Calculated properties

* tetragonal PbTiO3 (P4mm): B3LYP theoretical energy band gap 3.2 eV
* HfWN2 (P4/mmm): HSEsol theoretical energy band gap 0.0 eV
* orthorhombic Hf<sub>3</sub>Se<sub>8</sub>Zr (Immm): GGA-PBE formation energy from the elements -1.2 eV per atom
* MoSeS (P-3m1): revPBE theoretical minimum direct band gap 1.568 eV
* B2 AgLi: GGA-PBEsol elastic stiffness constant C<sub>44</sub> 35.93 GPa, Hill-averaged Poisson ratio 0.374
* tetragonal LiNbO<sub>3</sub> (P4mm): GW (G0W0 from LDA) theoretical energy band gap 3.7 eV [experiment: LiNbO3 (R3c): optical gap 3.85 eV (single crystal, congruent composition, absorption edge at 322 nm)]
* Ti2ZrSnO8 (I-4), +2.4% uniaxial strain along [001]: rigid-ion Morse (force field) mean atomic volume 11 Å³ per atom
* tetragonal Co<sub>2</sub>Fe<sub>3</sub>V<sub>3</sub> (P-4m2), (001) in-plane biaxial strain of +0.5%: LDA magnetic moment per atom 1.0 Bohr magnetons per atom
* hexagonal AsIZn<sub>2</sub> (P-6m2), external pressure of 2 GPa: MS2 theoretical energy band gap 0.0 eV
* cubic In (Im-3m): GGA-PBE mean atomic volume 28 Å³ per atom [experiment: In (I4/mmm): volume 25.49 Å³/atom (diffraction)]
* orthorhombic Hf<sub>2</sub>O<sub>6</sub>Zr (Immm): GGA-PBE mean atomic volume 11 Å³ per atom
* trigonal CGeSi<sub>2</sub> (P3m1), external pressure of 12 GPa: LDA near-Fermi-level density of states (DOS, window half-width ≈ 0.2 eV) 0.199 states/eV per atom
* CdCl2-type Cl<sub>2</sub>Ni, (0001) in-plane biaxial strain of -2%: TASK magnetic moment per atom 0.7 Bohr magnetons per atom
* rhombohedral GaInS<sub>2</sub> (R3m): PBEsol+D3(BJ) mean atomic volume 22 Å³ per atom
* LiC (P-6m2): GGA-PBEsol formation energy from the elements 1.6 eV per atom [experiment: Li2C2 (Immm): formation enthalpy -13.9 kcal/mol]
* tetragonal Cd<sub>2</sub>Co<sub>3</sub>Cu<sub>3</sub>N<sub>2</sub> (P-4m2), under biaxial strain of +2.4% in the (001) plane, other dimensions fixed: GGA-PBE average nearest-neighbor distance ⟨d<sub>NN</sub>⟩ 2.130 Å, shortest center-to-vertex distance in the Co coordination polyhedron 1.900 Å, longest center-to-vertex distance in the Co coordination polyhedron 1.996 Å
* tetragonal AuCuSn (I4/mmm): GGA-PBE mean atomic volume 19 Å³ per atom
* monoclinic SSe<sub>7</sub>Zr<sub>4</sub> (Pm): r2SCAN+D3(BJ) mean Zr-site bond distance (CN = 6) 2.674 Å
* ZrTiN2 (P4/mmm), -2.4% biaxial strain in the (001) plane: LAK mean atomic volume 11 Å³ per atom
* trigonal LaO<sub>6</sub>Sc<sub>2</sub>Y (P-3m1), (0001) in-plane biaxial strain of -1.5%: PBE0 theoretical energy band gap 5.6 eV
* monoclinic Al<sub>2</sub>AsBN<sub>4</sub> (Pm): HSE06 theoretical minimum direct band gap 3.345 eV
* trigonal CrHfN<sub>3</sub>Ti (P3m1): MACE-MPA-0 (machine-learned potential) (remark: not the ground state) minimum optical phonon frequency ω<sub>min</sub> at the Γ point (imaginary modes negative) 96.16 cm-1
* trigonal AlGaN<sub>2</sub> (P3m1): GW (G0W0 from PBE) theoretical minimum direct band gap 3.847 eV
* monoclinic C<sub>5</sub>Ta<sub>4</sub>V (C2/m), external pressure of 6 GPa: r²SCAN mean atomic volume 11 Å³ per atom